Computed values

compound & symmetry & case & measured & functional & remark & vacuum work function [eV] \\
\hline
MoN & P63/mmc & (10-10) surface, 4.9 Å film & MoN (phase not stated): work function 5.33 eV (capacitor top electrode material) & r²SCAN & - & 4.5 \\
manganosite (MnO) & - & (110) surface plane, 9.4 Å thick layer & - & LDA & not the ground state & 3.8 \\
rock-salt HfC & Fm-3m, cubic & (110) surface plane, 8.1 Å thick layer & HfC (Fm-3m): work function 3.47 eV (298 K) & PBEsol & - & 3.7 \\
Al4Co3 & C2/m, monoclinic & (001) surface plane, 4.5 Å thick layer & - & PBE & - & 3.9 \\
Zr2Hf2CN3 & R3m, rhombohedral & (11-20) surface plane, 6.4 Å thick layer & - & r²SCAN & - & 3.2 \\
HfTe2 & P-3m1, trigonal & 2D sheet, 5 ML & - & LDA & - & 5.0 \\
L12 TiPt3 & Pm-3m & (111) surface, 6.8 Å film & work function 5.02 eV (single crystal, (111) face, ultraviolet photoelectron spectroscopy) & PBE & - & 5.2 \\
ZrNbBSi & R3m & (11-20) surface, 5.1 Å film & - & PBE & - & 3.9 \\
NbCd3 & Pm-3m & (111) surface, 12.2 Å film & - & r²SCAN & - & 4.1 \\
CoLaSi & P4/nmm, tetragonal & (100) surface plane, 6.0 Å thick layer & CoLaSi (P4/nmm): work function 2.7 eV & PBEsol & - & 2.9 \\
NiRuSi2 & Pmn21, orthorhombic & (100) surface plane, 4.5 Å thick layer & - & PBEsol & - & 4.8 \\
SnVS3Se & Cm, monoclinic & 2D sheet, 2 ML & - & PBE+D3(BJ) & doubtful & 5.6 \\
TaWMo & Fmm2 & (100) surface, 4.8 Å film & - & PBEsol & - & 4.1 \\
MoTiTe4 & C2/m, monoclinic & 2D sheet, number of layers: 1 & - & rev-vdW-DF2 & - & 5.3 \\
Ga2NiPt & P4/mmm, tetragonal & (110) surface plane, 6.4 Å thick layer & - & PBEsol & - & 4.8 \\
Pb2Ru & P42/mnm, tetragonal & (100) surface plane, 16.8 Å thick layer & - & r2SCAN+SOC & - & 3.9 \\
NiAg3 & Pm-3m & (111) surface, 6.9 Å film & - & PBEsol & - & 4.7 \\
NbTiN2 & P3m1, trigonal & (11-20) surface plane, 6.4 Å thick layer & - & PBEsol & - & 3.1 \\
Hf4N3 & I4/mmm, tetragonal & (100) surface plane, 6.7 Å thick layer & - & PBEsol & - & 2.8 \\
IrO2 & - & thin (100)-oriented layer, with a thickness of about 11 Å & - & PBE & - & 6.0 \\
D022 TiAl3 & I4/mmm & (100) surface, 3.8 Å film & - & PBE & - & 4.3 \\
NiCo5 & P2/m, monoclinic & (001) surface plane, 18.0 Å thick layer & - & PBEsol & - & 5.2 \\
NiHfSi & - & thin (110)-oriented layer, thickness t ≈ 10 Å (ordered-cell indices) & - & PBE & - & 4.0 \\
ZrSiC2 & R3m, rhombohedral & (11-20) surface plane, 4.9 Å thick layer & - & LDA & - & 3.9 \\